| Formula | Symmetry | System | Functional | Volume [Å³/atom] | measured |
|---|---|---|---|---|---|
| Zr5Mo | C2/m, #12 | +2.4% biaxial strain in the (001) plane | r2SCAN | 22.4 | - |
| SrCaZnAs2 | Cmc2_1, #36 | +1.6% biaxial strain in the (100) plane | PET-OMAD-S (machine-learned potential) | 24.9 | - |
| orthorhombic TiPd martensite | - | +2.4% biaxial strain in the (100) plane | HSE12 | 15.7 | unstrained TiPd (Pm-3m): volume 16.08 Å³/atom (diffraction) |
| SrTiF6 | R-3, #148 | - | r2SCAN | 19.7 | - |
| Ca4MgTe5 | R-3m, #166 | - | PBEsol | 30.0 | - |
| SrMnGe | P4/nmm, #129 | +1% uniaxial strain along [001] | PBEsol | 23.9 | unstrained SrMnGe (P4/nmm): volume 24.24 Å³/atom (diffraction) |
| Ti3GaB | Pm-3m, #221 | - | r2SCAN | 15.2 | - |
| Hg2SeTe | I-42d, #122 | - | PBEsol | 31.6 | - |
| GdNi2B2C | I4/mmm, #139 | - | PET-OMat-S (machine-learned potential) | 11.0 | - |
| TaNiSi | P-62m, #189 | - | MACE-MPA-0 (machine-learned potential) | 13.5 | - |
| Nb2WMo | Cmm2, #35 | - | r2SCAN | 16.8 | - |
| Zr3MoRh2 | P4/mmm, #123 | - | r2SCAN | 18.0 | - |